{"compound": "SrCu2SiSe4", "space_group": "I222, #23", "method": "DFT-PBE", "effective mass of electrons [m_e]": 0.40}
{"compound": "Pb(SCN)2", "space_group": "P-4m2", "method": "hybrid DFT (HSE06)", "calculated electronic band gap [eV]": 2.42}
{"compound": "demicheleite-(Cl) (BiSCl)", "space_group": "Pnma", "method": "r2SCAN+rVV10", "lowest optical phonon frequency ω_opt(Γ) [cm^-1]": 27, "max. Gamma-point phonon frequency (incl. LO/TO splitting) [cm^-1]": 310, "mean infrared-active phonon frequency [cm^-1]": 73}
{"compound": "YRh2Si2", "space_group": "I4/mmm", "method": "DFT (r2SCAN)", "ΔEf [eV/atom]": -1.19}
{"compound": "Ba2Pt2I", "space_group": "P63/mmc, #194", "method": "r2SCAN+rVV10", "mass per unit volume [g/cm³]": 7.94, "E_hull (compound itself excluded from the hull) [meV per atom]": -9, "energy of cohesion [eV/atom]": 4.88, "DOS at the Fermi level [per eV per atom]": 0.63}
{"compound": "Li3Cu2P2", "space_group": "P-4m2, #115", "method": "DFT (r2SCAN)", "optical transmission window width above the lowest-energy plasmon [eV]": 1.08, "width of the photon-energy interval showing hyperbolic behaviour [eV]": 0.00, "chroma C*": 28, "lightness L*": 37, "a* (redness/greenness)": -3, "CIE b*": -28}
{"compound": "Na2ZnSnO4", "space_group": "P2/m, #10", "method": "DFT (r2SCAN)", "ΔEf [eV/atom]": -1.82}
{"compound": "MgZr2Te", "space_group": "Fm-3m, #225", "method": "r2SCAN+rVV10", "ΔEf [eV/atom]": -0.10}
{"compound": "CaHgSn2O6", "space_group": "Pmc21, #26", "system": "temperature: 300", "method": "Boltzmann equation in PET-MAD, on a structure that the potential relaxed and DFT didn't", "fractional contribution of the wave-like channel to κph at room temperature from the BTE using a machine-learning potential (MLP) [%]": 15, "relative weight of the four-phonon channel in the scattering of phonons that carry heat, from MLIP-based Boltzmann transport at room temperature [%]": 10, "MLIP-BTE mean free path Λ50 at 50% thermal conductivity accumulation at room temperature [nm]": 9.2}
{"compound": "K2(BF4)F", "space_group": "C2/m, #12", "system": "ISPIN = 1", "method": "r2SCAN+rVV10", "mass per unit volume [g/cm³]": 2.44, "energy of cohesion [eV/atom]": 4.71}
{"compound": "vanadium pentoxide (V2O5)", "space_group": "P4/n, #85", "experiment": "V2O5 (layered V2O5 (PDF 41-1426), Pmmn): highest zone-centre phonon = 996 cm⁻¹ (powder, operando Raman spectroscopy)", "method": "r2SCAN+rVV10", "remark": "without LO-TO splitting", "ω_max(Γ) [cm^-1]": 1019}
{"compound": "RbCu2S2", "space_group": "I4/mmm, #139", "method": "DFT (r2SCAN)", "V/N [Å³ per atom]": 20.3}